How well do first-principles methods describe CuMoO4-III?

Volume: calculated: r²SCAN 11.13 Å³/atom; r2SCAN+U+rVV10 10.95 Å³/atom; MACE-MPA-0 (machine-learned potential) 11.73 Å³/atom; r2SCAN+U 11.16 Å³/atom | lab: 11.13 Å³/atom (diffraction)
Formation energy: calculated: r²SCAN -1.65 eV/atom; r2SCAN+U+rVV10 -1.561 eV/atom; r2SCAN+U -1.559 eV/atom | lab: -225 kcal/mol, or -1.63 eV/atom (formation enthalpy, 298 K); -226.6 kcal/mol, or -1.638 eV/atom (formation enthalpy)
Bulk modulus: calculated: r2SCAN+U+rVV10 124 GPa; r²SCAN 105 GPa; r2SCAN+U 110 GPa | lab: 68 GPa (γ, third-order Birch-Murnaghan fit, B' = 3.1, high-pressure powder XRD); 62 GPa (α, powder, third-order Birch-Murnaghan fit, B0' = 5.1, high-pressure XRD); 67 GPa (α, powder, second-order Birch-Murnaghan fit, B0' fixed at 4, high-pressure XRD)